rocksalt sodium hydride / HSE06@PBE / calculated band gap 4.86 eV
SnSiO₄ (Cmmm), +5.4% shear strain between [100] and [001] / GW (G₀W₀@PBE) / calculated band gap 3.68 eV
CsAuAgCl₃ (Ama2), +3.6% biaxial strain in the (001) plane / PBE0@PBE / calculated band gap 4.29 eV
Ga₃AlP₂N₂ (P3m1) / GGA-PBEsol / calculated band gap 0.00 eV
In₅PAs₄ (I-4m2), +4.5% biaxial strain in the (001) plane / GGA-PBEsol / calculated band gap 0.00 eV
Al₃GaSb₄ (P-43m), on the lattice of Al3GaBi4 / PBEsol0 / calculated band gap 1.60 eV
ScAlN₂ (P3m1) / WC / calculated band gap 3.03 eV
Pb₃Zn₃STe₅ (P3m1) / HSE06 / calculated band gap 1.35 eV
VNbS₄ (Cmmm), +1% biaxial strain in the (001) plane / GGA-PBE / calculated band gap 0.00 eV
scheelite-type NaO4I (I41/a) / GW (G₀W₀@PBE) / calculated band gap 4.33 eV
monoclinic tungstic oxide (P2₁/c), at 4 GPa / HSE06@PBE / calculated band gap 3.10 eV [lab value: WO3 (monoclinic, P21/c) at ambient pressure: band gap 2.8 eV]
La₂ScAlO₆ (I4/m), +1% biaxial strain in the (001) plane / HSE06 / calculated band gap 5.04 eV
stishovite (silicon dioxide) (P4₂/mnm), +4.5% uniaxial strain along [110], other dimensions held / PBE0@PBE / calculated band gap 7.59 eV [lab value: unstrained SiO2 (P42/mnm): optical gap 8.75 eV (single crystal, 290 K, optical absorption threshold)]
RhPtCu₂ (P4/mmm) / GGA-PBEsol / calculated band gap 0.00 eV
4H-tin(IV) sulfide, +1.6% biaxial strain in the (0001) plane / PBE+D3 / calculated band gap 0.71 eV [lab value: unstrained SnS2 (4-layer polytype, P63mc): band gap 2.22 eV (optical absorption)]
HfSnSi₂O₈ (I-4m2), -1.5% uniaxial strain along [001] / r²SCAN / calculated band gap 3.66 eV
sodium germanate (Cmc2₁), -3% biaxial strain in the (001) plane / HSE06@PBE / calculated band gap 5.01 eV
BaSrCaMgSi2O8 (P3m1) / r²SCAN / calculated band gap 5.46 eV
Li2BiNbO6 (R3) / revTPSS / calculated band gap 1.65 eV
CrPbO₄ (Cmmm), -0.5% biaxial strain in the (001) plane / GGA-PBEsol / calculated band gap 0.00 eV [lab value: unstrained CrPbO4 (P21/c): band gap 2.3 eV]
AgAl (P-6m2) / AM05 / calculated band gap 0.00 eV
YScLa₂O₆ (P-3m1) / GW (G₀W₀@PBEsol) / calculated band gap 3.20 eV
Sc₂InN₃ (C2/m) / HSE06 / calculated band gap 2.65 eV
germanium monotelluride, 2D sheet / HSE06 / calculated band gap 0.84 eV